Calculated properties

DFT-PBEsol run on Y2O2Te (space group I4/mmm), +2% biaxial (001) strain at constant perpendicular cell length (remark: without LO-TO splitting) finished: maximum zone-center phonon frequency (no LO-TO splitting) = 488 cm^-1
PET-OMat-S (machine-learned potential) run on Li3CaMnP3 (space group R-3) (remark: without LO-TO splitting) finished: maximum zone-center phonon frequency (no LO-TO splitting) = 418 cm^-1
MACE-MPA-0 (machine-learned potential) run on Cs6AuCuO2 (space group P-6m2) (remark: without LO-TO splitting) finished: maximum zone-center phonon frequency (no LO-TO splitting) = 265 cm^-1
DFT-PBEsol run on CuAu-I ordered InGaAs2 (space group P-4m2), at 1.5 GPa (remark: without LO-TO splitting) finished: maximum zone-center phonon frequency (no LO-TO splitting) = 246 cm^-1
DFT-PBEsol run on alpha-Mg2SiO4, at a pressure of 6 GPa (remark: without LO-TO splitting) finished: maximum zone-center phonon frequency (no LO-TO splitting) = 996 cm^-1; vs observed: Mg2SiO4 (Pnma) at ambient pressure: highest zone-centre phonon 987 cm⁻¹ (single crystal, infrared reflectivity)
PET-OMat-S (machine-learned potential) run on VRu2NbO8 (space group Pm) (remark: without LO-TO splitting) finished: maximum zone-center phonon frequency (no LO-TO splitting) = 708 cm^-1
PET-OMat-S (machine-learned potential) run on Sr2VTaO6 (space group P4/mmm) (remark: without LO-TO splitting) finished: maximum zone-center phonon frequency (no LO-TO splitting) = 792 cm^-1
PET-OMat-S (machine-learned potential) run on KB2C6 (space group Amm2) (remark: without LO-TO splitting) finished: maximum zone-center phonon frequency (no LO-TO splitting) = 1331 cm^-1
GFN1-xTB (tight binding) run on CSi3 (space group P3m1) (remark: without LO-TO splitting) finished: maximum zone-center phonon frequency (no LO-TO splitting) = 631 cm^-1
PET-MAD-S 1.6 (machine-learned potential) run on TiTaAl6 (space group Cmmm) (remark: without LO-TO splitting) finished: maximum zone-center phonon frequency (no LO-TO splitting) = 373 cm^-1
DFT-PBEsol run on Sb2Hf2O7 (space group Fd-3m) (remark: without LO-TO splitting) finished: maximum zone-center phonon frequency (no LO-TO splitting) = 765 cm^-1
PET-OMat-S (machine-learned potential) run on ZnSO4 (space group F-43m), at a pressure of 6 GPa (remark: without LO-TO splitting) finished: maximum zone-center phonon frequency (no LO-TO splitting) = 1191 cm^-1
GFN1-xTB (tight binding) run on SnPb3Te4 (space group Pm-3m) (remark: without LO-TO splitting) finished: maximum zone-center phonon frequency (no LO-TO splitting) = 136 cm^-1; vs observed: Sn0.25Pb0.75Te (alloy, Fm-3m): highest zone-centre phonon 35.7 cm⁻¹ (film, 300 K, infrared reflectivity)
PET-OMAD-S (machine-learned potential) run on ZnAl (space group R-3m), +3% biaxial (0001) strain at constant perpendicular cell length (remark: without LO-TO splitting) finished: maximum zone-center phonon frequency (no LO-TO splitting) = 276 cm^-1
DFT-PBEsol run on glaserite K1.5Na0.5SO4 (remark: without LO-TO splitting) finished: maximum zone-center phonon frequency (no LO-TO splitting) = 1159 cm^-1
GFN1-xTB (tight binding) run on BN (space group Fmm2), +2.4% biaxial strain in the (010) plane, other dimensions held (remark: without LO-TO splitting) finished: maximum zone-center phonon frequency (no LO-TO splitting) = 1118 cm^-1; vs observed: unstrained BN (hexagonal, AA' stacking, P63/mmc): highest zone-centre phonon 1366 cm⁻¹ (Raman spectroscopy)
DFT-PBE run on Na2AuP (space group Cmcm), ε_[001] = +0.5%, uniaxial (remark: without LO-TO splitting) finished: maximum zone-center phonon frequency (no LO-TO splitting) = 331 cm^-1
PET-OMat-S (machine-learned potential) run on TaNbAs2 (space group Imm2), +0.5% biaxial strain in the (001) plane (remark: without LO-TO splitting) finished: maximum zone-center phonon frequency (no LO-TO splitting) = 268 cm^-1
Stillinger-Weber (force field) run on CdHg2Se3 (space group P3m1) (remark: without LO-TO splitting) finished: maximum zone-center phonon frequency (no LO-TO splitting) = 248 cm^-1
GFN1-xTB (tight binding) run on CuPt-ordered InGaP2 (space group R3m), +2% biaxial strain in the (0001) plane, other dimensions held (remark: without LO-TO splitting) finished: maximum zone-center phonon frequency (no LO-TO splitting) = 325 cm^-1; vs observed: unstrained InGaP2 (alloy, F-43m): highest zone-centre phonon 372 cm⁻¹ (infrared transmission)
SevenNet-l3i5 (machine-learned potential) run on NbW (space group Cmmm), constrained to the VW lattice (remark: without LO-TO splitting) finished: maximum zone-center phonon frequency (no LO-TO splitting) = 245 cm^-1
RPBE run on MgAlCH (space group P4/mmm), ε_[110] = +1.5%, uniaxial (remark: without LO-TO splitting) finished: maximum zone-center phonon frequency (no LO-TO splitting) = 923 cm^-1
PET-OMat-S (machine-learned potential) run on FeB-type TiSi (space group Pnma), ε_[010] = -1%, uniaxial (remark: without LO-TO splitting) finished: maximum zone-center phonon frequency (no LO-TO splitting) = 447 cm^-1
EAM (force field) run on W3Re (space group Immm), ε_[001] = +1.5%, uniaxial (remark: without LO-TO splitting) finished: maximum zone-center phonon frequency (no LO-TO splitting) = 250 cm^-1